Computed values

Formula; Space group; Case; Method; Remark; Result; lab value
HgZnS2; P2; +2.4% uniaxial strain along [001]; DFT-PBEsol; doubtful: the gap is so narrow that the bands may be inverted; hole effective mass (harmonic mean over directions) 0.678 m_0; -
Cs2RbPb3I9; P-3m1; -; DFT-PBE; -; hole effective mass (harmonic mean over directions) 0.155 m_0; -
tungsten(IV) sulfide (WS₂); P6₃/mmc, #194; under biaxial strain of +2.4% in the (0001) plane, other dimensions fixed; DFT (LDA); without LO-TO splitting; highest-frequency Γ mode without LO–TO splitting 432 cm^-1; unstrained WS2 (P63/mmc): highest zone-centre phonon 438.3 cm⁻¹ (powder, 300 K, infrared reflectance)
B2 AlRh; -; -; DFT-PBEsol; -; "crystal density 8.216 g/cm^3; mean nearest-neighbour distance 2.574 Å; a-axis lattice constant 2.972 Å; average nearest-neighbor distance at the 14-coordinate Rh site 2.744 Å"; density 8.1 g/cm³ (X-ray), a = 2.986 Å (CsCl type)
tungstia (WO₃); P2₁/c, #14; -; PET-OMAD-S (machine-learned potential); -; average volume per atom 14 Å3/atom; WO3 (P4/nmm): volume 13.83 Å³/atom (diffraction)
Cu₅Ni₂; R-3m, #166; -; DFT (LDA); -; average volume per atom 11 Å3/atom; -
Al₂Ga₃NP₄; R3m, #160; -; PBE0; -; calculated minimum vertical band gap 1.065 eV; -
RuMn2Pd; P4/mmm; -; DFT-PBE; -; "density of electronic states g(E) within roughly 0.4 eV on either side of the Fermi level 0.603 states/eV per atom; largest local spin magnetic moment μ_spin 3.349 μ_B"; -